caesium uranate(100) surface [I4/mmm], 10.9 Å thick film by PBEsol+U → computed minimum direct band gap 1.984 eV
Sb2SSe2 [R-3m], freestanding sheet, 2L by LDA (VWN) → computed band-gap energy 0.31 eV; vs measured: Sb2SSe2 (alloy, Pnma): band gap = 1.25 eV (nanostructure, optical absorption)
In2Al2PSb3(010) surface [Cm], 10.9 Å thick film by DFT (LDA) → ionisation energy 5.05 eV
La2Ni3AuAs4 [P-4m2], neutral vacancy on the lanthanum sublattice (V_La), simulation box of 30 atoms by DFT-r2SCAN → density of states within about 0.4 eV of the Fermi energy 0.487 states/eV per atom
Bi2Sb2STe5 [Cm], freestanding sheet, 2L by SCAN → ionisation energy 5.06 eV
low-cristobalite aluminium orthophosphate(110) surface, 5.1 Å thick film by PET-OMAD-S (machine-learned potential) → γ_surf 0.55 J/m2
MgHgZn2Se4 [I-42m], iodine substituting for selenium (I_Se), substituted fraction x = 1/16 by DFT-HSE06 → computed largest energy gap near the Fermi level 1.513 eV, computed electronic gap between occupied and empty levels 0.000 eV
SrAgAl2Si(100) surface [Imm2], 6.3 Å thick film by DFT-HSE06 (remark: doubtful) → density of states within about 0.2 eV of the Fermi energy 0.435 states/eV per atom
Y2ScAu(010) surface [Imm2], 7.6 Å thick film by MS-B86bl (remark: doubtful: it includes the strain energy of another functional's geometry) → γ_surf 0.98 J/m2
Ag4Al3 [Fmmm] by DFT-r2SCAN → atomic volume 16.3 Å^3/atom
Ti10BC5Si4 [P2/m] by DFT-r2SCAN → E_form -0.88 eV atom⁻¹
gadolinium monobismuthide(001) surface [Fm-3m], 12.6 Å thick film by DFT-r2SCAN → electron work function 4.00 eV
NiC2N2SeS [Cm] by DFT (LDA) → E_form 0.25 eV atom⁻¹
Hg3Mg6Se4S2Te3 [Cm] by r2SCAN+D3(BJ) (remark: doubtful: it includes the strain energy of another functional's geometry) → mixing energy relative to HgMg2Se2Te and HgMg2S2Te in the P3m1 structure -0.042 meV atom⁻¹
In3GaS4Te2 [Cm], neutral tellurium-on-sulfur antisite (Te_S) (site 2 of 4), relative to the pure elements, supercell of 30 atoms by DFT-PBEsol → E_form 0.56 eV
Ba2LaRhO6(110) surface [Fm-3m], 12.0 Å thick film by DFT-HSE06 → computed band-gap energy 0.00 eV